First-principles data

InAlO3 (R3c), (11-20) surface, 5.2 Å film
functional: PBEsol
calculated minimum direct energy gap: 1.677 eV

ordered In₀.₅Ga₀.₅Sb (P3m1)
functional: PBEsol+D3
atomic volume: 31.5 Å3/atom

(1 0 0)-oriented aluminum phosphate surface (I4̄), 10.1 Å film
functional: PBE+D3(BJ)
electron affinity: 4.50 eV

ordered Al₀.₂₅In₀.₅Ga₀.₂₅As (P4̄2m)
functional: PET-OMat-S+D3(BJ) (machine-learned potential)
atomic volume: 25.6 Å3/atom

Al₃NiPd₂Y₃ (P6̄)
functional: LDA
ΔHf: -0.81 eV per atom

ordered GeS₀.₅Se₀.₅, ultrathin sheet
functional: PBE0@PBE
calculated widest band gap in the vicinity of the Fermi level: 2.152 eV
calculated energy gap between occupied and unoccupied states: 2.152 eV

MnSe (P63/mmc)
functional: PBE
remark: not the ground state
total magnetic moment per atom: 2.07 Bohr magnetons per atom

ordered MoS₀.₇₅Se₁.₂₅ (P3m1), neutral V(S) center (site 1 of 3), 36-atom cell, from the pure elements
functional: PET-OMAD-S (machine-learned potential)
remark: doubtful: it includes the strain energy of another functional's geometry
E_form: 3.27 eV

ordered PbGeS₀.₅SeTe₀.₅, ultrathin sheet
functional: PBEsol
calculated bandgap: 1.01 eV

CrMn₂O₆ (Cmce), ultrathin sheet, 1 layer
functional: PBE+D3(BJ)
average nearest-neighbor distance: 1.915 angstrom
vertical distance between the top and bottom atoms: 1.912 angstrom
lattice constant a: 4.990 angstrom

ordered PtGe₀.₅Si₀.₅ (Pmn2₁)
functional: PBE
DOS near EF (about ±0.2 eV): 0.235 states/eV per atom

(1 1 0)-oriented B₅CLa surface (P4mm), 8.8 Å film
functional: LDA
remark: doubtful: it includes the strain energy of another functional's geometry
surface energy σ: 2.41 J/m^2

Mo₃NbS₈ (Pmm2), Fe(Mo) center (site 1 of 3), 1 in 6
functional: PBE+D3(BJ)
DOS near EF (about ±0.4 eV): 0.401 states/eV per atom
spin polarization near the Fermi level: 15.96 %
total spin magnetic moment of the cell: 1.434 μ_B
maximum site-projected spin moment: 1.191 μ_B

Ga₂IrLi (I4/mmm), under +1.5% of biaxial strain in the (001) plane
functional: PBEsol
lattice constant a: 4.330 angstrom
cell parameter along the c axis: 5.888 angstrom

NbSSe₃W (P3m1), neutral V(Se) center (site 1 of 3), 24-atom cell
functional: GFN1-xTB (tight binding)
remark: doubtful: it relaxed to a cell whose proportions differ from the given one's by over 8%
DOS near EF (about ±0.4 eV): 0.510 states/eV per atom

rock-salt cesium chloride (Fm3̄m)
functional: HSE06
calculated widest band gap in the vicinity of the Fermi level: 6.307 eV
calculated energy gap between occupied and unoccupied states: 6.307 eV
expt.: CsCl (Pm-3m): band gap 8.3 eV